Compound, Symmetry, System, Functional, Average volume per atom [Å3/atom], measured
LuCoSn, Pnma, -, r²SCAN, 19.8, -
B2 ScRh, -, -, r²SCAN, 16.5, volume = 16.45 Å³/atom (diffraction)
ordered W0.25Mo0.75Se2, P63/mmc, -, r²SCAN+rVV10, 20.7, -
HfMoRu2P2, P21/m, -, GGA-PBEsol, 14.0, -
AcIrGaSn2, P4/nmm, -, r²SCAN, 24.2, -
CuHg4Te5, Imm2, no spin, GGA-PBE, 34.0, -
AcPd, Cmcm, -, r²SCAN+rVV10, 27.8, -
NiBe4Al, P63mc, -, r²SCAN, 9.0, -